According to PBEsol, CrPd2Ag (No. 123) has a wavenumber of the lowest-lying optical phonon at the Brillouin zone centre (negative if imaginary) of 133.4 cm-1.

According to rev-vdW-DF2, Mo2P (No. 140) has a theoretical Eg of 0.00 eV.

According to SOGGA, Ba2Cu2BiAs (No. 187) (P-6m2 order with 50% unlike pairs) has a density of states within about 0.4 eV of the Fermi energy of 0.251 states/eV per atom.

According to PBEsol, ThCr2Si2-type BaPd2As2 (I4/mmm) (at 4.5 GPa) has a density of states within about 0.2 eV of the Fermi energy of 0.412 states/eV per atom.

According to rSCAN, LiNbO3 (No. 99) has a theoretical Eg of 2.24 eV. In the lab, LiNbO3 (trigonal, R3c) shows a band gap of 4.2 eV (single crystal).

According to r²SCAN, SrBi2S4 (Cmcm) has an absorption edge at α = 10 μm⁻¹ of 2.247 eV, a power reflection coefficient at 589 nm of 37.27 %, a refractive index at 589 nm of 4.119, a refractive index at 193 nm of 1.324 and an extinction coefficient at 193 nm of 1.467.

At the PBEsol+DMFT level, Sr2YRuO6 (P4/mmm) shows a highest long-lived on-site d-electron moment in the paramagnetic (PM) phase of 2.335 μB and a max. d-shell μ_inst of 2.663 μB.

According to BEEF-vdW, Pt5NiZn4 (No. 123) has a net magnetic moment μ of 0.10 μ_B/atom.

According to PBEsol, Sr3Al3Si2VO14 (P321) (remark: doubtful) has a CBM effective mass of 2.31 m_0.

At the MEAM (force field) level, C (No. 12) (remark: doubtful: it relaxed to a cell whose proportions differ from the given one's by over 8%) shows an average volume per atom of 6.0 Å3/atom. Experiment gives C (Fd-3m) a volume of 5.67 Å³/atom (diffraction).

According to LDA+SOC, NbMo3Se7Te (No. 156) has a density of states within about 0.4 eV of the Fermi energy of 0.274 states/eV per atom.

According to PET-MAD-S 1.6 (machine-learned potential), SnGe (No. 51) has a θD from the mean sound velocity of 231.5 K.

At the PBEsol level, InGeTe2 (No. 74) shows an average volume per atom of 27.4 Å3/atom.

At the MACE-MPA-0 (machine-learned potential) level, Y6WO12 (No. 148) (+2% uniaxial strain along [0001]) shows an average volume per atom of 14.1 Å3/atom. As measured, unstrained Y6WO12 (R-3) has a volume of 13.48 Å³/atom (diffraction).

At the PBEsol level, Sc3Ir2Ag3 (No. 189) shows a formation enthalpy of -0.52 eV atom⁻¹.

At the r2SCAN+rVV10 level, Mn2IrRh2PtAl2 (P-4m2) (P-4m2 order with 67% unlike pairs) shows a net magnetic moment μ of 1.14 μ_B/atom.

At the r²SCAN level, Co3Sn4 (No. 166) shows a wavenumber of the lowest-lying optical phonon at the Brillouin zone centre (negative if imaginary) of 84.60 cm-1.

At the DD-r2SCANH level, C5H5FBrN (No. 11) (at 6 GPa) shows a theoretical lowest direct band-gap energy E_dir of 4.354 eV.

At the PET-MAD-S 1.6 (machine-learned potential) level, Hf2Se3 (No. 148) shows a wavenumber of the lowest-lying optical phonon at the Brillouin zone centre (negative if imaginary) of 70.07 cm-1.

According to EAM (force field), Zr5MoCu2 (I4/mmm) (remark: doubtful: it relaxed to a cell whose proportions differ from the given one's by over 8%) has a c44 of 83.73 GPa, a Poisson's ratio (Voigt–Reuss–Hill average) of 0.370, a longitudinal sound speed in the polycrystalline material of 4.851 km s⁻¹, a transverse sound velocity vt of the polycrystalline aggregate of 2.205 km s⁻¹ and a θD from the mean sound velocity of 279.7 K.

At the PET-OMat-S (machine-learned potential) level, Al8P5Sb3 (No. 38) shows a wavenumber of the lowest-lying optical phonon at the Brillouin zone centre (negative if imaginary) of 49.11 cm-1.

According to PBEsol, SrNiPdAlSi (No. 28) has a theoretical Eg of 0.00 eV.

At the LDA level, Li4ZrS4 (No. 121) shows a formation enthalpy of -1.42 eV atom⁻¹.

At the optB88-vdW+U level, Cu2RhI6 (No. 148) shows a density of states within about 0.2 eV of the Fermi energy of 1.052 states/eV per atom.